Computed values

When InAlN2 (space group Pmn21) is calculated with HSE06 hybrid DFT, the computed band gap is 2.1 eV. In the lab, Al0.5In0.5N (alloy, wurtzite, P63mc) shows an optical gap of 2.56 eV (film, sputtered on sapphire, degenerate n-type 10^20-10^21 cm-3, Burstein-Moss shifted). When Mg3CdO4 (space group Cm) (at 6 GPa) is calculated with GLLB-SC, the computed band gap is 3.5 eV. When B3 AlP ((001)-plane biaxial strain: +0.75%) is calculated with RPBE, the computed band gap is 1.7 eV. As measured, unstrained AlP (F-43m) has a band gap of 2.45 eV (300 K, indirect absorption edge). When monoclinic Ga7P4Sb3 (space group Cm) is calculated with HSE06@PBE, the computed band gap is 0.8 eV. We ran HSE06@PBE on monoclinic In6P5As (space group Cm) (uniaxial [001] strain of -2%) and found that its computed band gap is 1.1 eV. When MnS (space group P63/mmc) is calculated with r2SCAN meta-GGA, the computed band gap is 0.0 eV. We ran HSE06@PBE on trigonal ordered Ga0.5Al0.5N (space group P3m1) and found that its computed band gap is 3.9 eV. We ran HSE06@PBE on rhombohedral ordered Hg0.5Zn0.5S (space group R3m) (under an applied pressure of 2 GPa) and found that its computed band gap is 1.4 eV.